First-principles data

CdPbSSe (space group R3m), +1% biaxial strain in the (11-20) plane
functional: PET-OMAD-S (machine-learned potential)
volume: 24.1 Å^3/atom

TaNbAl10 (space group P312), +1.5% biaxial strain in the (0001) plane
functional: r2SCAN meta-GGA
strain-induced change in total energy: 4.060 meV per atom
mean biaxial stress (tension positive): 2.795 GPa

antiperovskite Ca3NBi (space group Pm-3m)
functional: GGA-PBEsol
remark: without LO-TO splitting
top zone-centre optical mode: 303 cm⁻¹

AlCu2InO4 (space group C2/m), -0.5% biaxial strain in the (001) plane
functional: GGA-PBEsol
remark: without LO-TO splitting
top zone-centre optical mode: 714 cm⁻¹

3C-silicon carbide, +1.5% biaxial strain in the (110) plane
functional: EDIP (force field)
volume: 10.6 Å^3/atom
experiment: unstrained SiC (F-43m): volume 10.35 Å³/atom (diffraction)

Zn2SnGeO6 (space group R3)
functional: GGA-PBE
VRH shear modulus G: 82.19 GPa
modulus of elasticity (Hill average): 213.9 GPa
single-crystal elastic constant C11: 321.8 GPa
single-crystal elastic constant C12: 143.0 GPa
single-crystal elastic constant C13: 109.3 GPa

S2Te2VW (space group P3m1), +4.5% biaxial strain in the (0001) plane, other dimensions held
functional: DFT-LDA
total density of states (TDOS) at EF: 0.516 states/eV per atom
spin polarisation near the Fermi level: -68.94 %
maximum local spin moment: 0.548 μB

W3MoSSe7 (space group P3m1)
functional: rVV10
calculated minimum vertical band gap: 1.133 eV

GeRuSc (space group P-62m), -3.6% biaxial strain in the (0001) plane
functional: DFT-LDA
remark: doubtful
D(E) averaged from about 0.2 eV below to about 0.2 eV above EF: 0.509 states/eV per atom

O8VZr3 (space group Pm-3m), at 2 GPa
functional: DFT-LDA
magnetization M: 0.08 μB/atom

GeSe2Sn, atomically thin sheet, +2% uniaxial strain along a shortest lattice vector
functional: rev-vdW-DF2
remark: doubtful
electron affinity (EA): 3.86 eV

CHfN2Nb2 (space group P3m1), +1% biaxial strain in the (11-20) plane
functional: PET-OMat-S (machine-learned potential)
volume: 11.6 Å^3/atom